[r²SCAN] tetragonal Al5PAs2Sb2 (space group #119): enthalpy of formation = -0.5 eV atom⁻¹
[SevenNet-0 (machine-learned potential)] orthorhombic FeCo2Pd5 (space group #65): average volume per atom = 14 Å³/atom
[GGA-PBEsol] tetragonal AgAlZrSe4 (space group #82): enthalpy of formation = -0.7 eV atom⁻¹
[HSE] monoclinic InAl5As5Sb (space group #8), +0.8% axial strain in the [010] direction: average volume per atom = 25 Å³/atom
[SOGGA] monoclinic BaSrPt2Al3 (space group #8): density of states N(E) averaged over approximately EF ± 0.2 eV = 0.493 states/eV per atom
[PET-OMAD-S (machine-learned potential)] orthorhombic Ga4BPAs4 (space group #44): average volume per atom = 20 Å³/atom
[SCAN0] orthorhombic In2Ga2AlSb5 (space group #20), +1% equibiaxial strain in (001), other strain components zero: computed direct band gap = 1.024 eV
[PET-OMat-S (machine-learned potential)] Ba2Pt3HgSn4 (space group P-4m2): average volume per atom = 26 Å³/atom
[BEEF-vdW] rhombohedral BiVCl6 (space group #148), +2% axial strain in the [0001] direction: highest spin magnetic moment among all atomic sites = 1.862 μ_B, strain energy per atom = 1.144 meV per atom, σ (uniaxial, tension positive) = 0.751 GPa
[WC] triclinic Y2SnTe4 (space group #1), P1 configuration (remark: doubtful: it includes the strain energy of another functional's geometry): total-energy difference E − E(ordered C2/m) = 1.547 meV per atom
[HSE12] monoclinic Sn4AtI7 (space group #8), with the lattice vectors of Pb4AtI7: computed direct band gap = 2.522 eV, hole eff. mass (directional harmonic avg.) = 1.194 m0
[r²SCAN] orthorhombic MnB4 (space group #71), +1.5% equibiaxial strain in (001), other strain components zero: magnetic moment per atom = 0.1 μB/atom
[PET-OMAD-S (machine-learned potential)] V6C3P (space group R3): C44 = 114.3 GPa, Poisson's ratio (Voigt–Reuss–Hill average) = 0.327, longitudinal sound velocity vl (polycrystalline) = 7.898 km/s, transverse sound velocity vt of the polycrystalline aggregate = 4.006 km/s, Debye temperature from elastic constants = 603.4 K
[GGA-PBEsol] CoPt2Ni6 (space group C2/m): mean distance between the platinum site and the 12 closest atoms = 2.560 Å
[r2SCAN+SOC] tetragonal AgPd2Zn (space group #123), optimized from a Cmmm geometry: enthalpy of formation = -0.3 eV atom⁻¹
[HSE] orthorhombic AgCd2AlS4 (space group #39): ρ = 4.319 g/cm3, ⟨dNN⟩ = 2.380 Å, cell parameter a = 8.045 Å, lattice parameter b = 7.915 Å, c lattice constant = 11.79 Å
[vdW-DF3-opt1] orthorhombic Zr3Bi2Sb (space group #63) (remark: doubtful: it includes the strain energy of another functional's geometry): enthalpy of formation = -0.6 eV atom⁻¹
[r2SCAN+rVV10] trigonal W2CrSe4Te2 (space group #156), biaxially strained by -0.75% in the (0001) plane: strain perpendicular to the (0001) plane = 0.328 %
[GGA-PBEsol] hexagonal Sr2FeCuP2 (space group #187) (remark: not the ground state): lowest zone-centre optic mode frequency (negative when imaginary) = 88.45 cm^-1
[rVV10] triclinic C10H4N2S2 (space group #2): average volume per atom = 12 Å³/atom; vs experiment: volume = 12.78 Å³/atom (173 K, diffraction)
[PBEsol+DMFT] tetragonal MgMnCu2N (space group #123) (remark: not the ground state): highest long-lived on-site d-electron moment in the paramagnetic (PM) phase = 2.670 μ_B, maximum short-time (τ = 0) d-shell moment = 2.980 μ_B
[LDA] Sc3CoIn2 (space group P4/mmm): density of states N(E) averaged over approximately EF ± 0.2 eV = 0.763 states/eV per atom, highest spin magnetic moment among all atomic sites = 0.255 μ_B
[r²SCAN] orthorhombic Ti3Si (space group #59): cell parameter a = 4.478 Å, lattice parameter b = 5.400 Å, c lattice constant = 5.116 Å, ρ = 4.609 g/cm3, ⟨dNN⟩ = 2.683 Å
[HSE] tetragonal LiHg2InSe2S2 (space group #81), +2% equibiaxial strain in (001), other strain components zero: computed direct band gap = 1.458 eV